PBEsol run on KMnP (space group No. 129) finished: mean atomic volume = 26 A^3/atom [measured: volume = 23.36 Å³/atom (diffraction)]
r2SCAN run on AuInO₂ (space group No. 123) (remark: doubtful: it includes the strain energy of another functional's geometry) finished: formation energy = -0.3 eV/atom
r2SCAN run on Ni2CuAl (space group P3m1) finished: mean atomic volume = 11 A^3/atom
PET-OMAD-S+D3(BJ) (machine-learned potential) run on ZrPtS₄ (space group No. 10), -3% biaxial strain in the (100) plane finished: mean atomic volume = 18 A^3/atom
LDA run on Hf₄TaC₅ (space group No. 139) finished: calculated energy gap = 0.0 eV
PBEsol run on Ta2Nb2VMoN6 (space group P-6), +3% uniaxial strain along [0001] finished: mean atomic volume = 11 A^3/atom
LDA run on simple cubic Bi finished: mean atomic volume = 33 A^3/atom [measured: Bi (R-3m): volume = 34.99 Å³/atom (4 K, diffraction)]
PBEsol run on RbLiF₂ (space group No. 15) finished: electron band mass = 0.54 m_e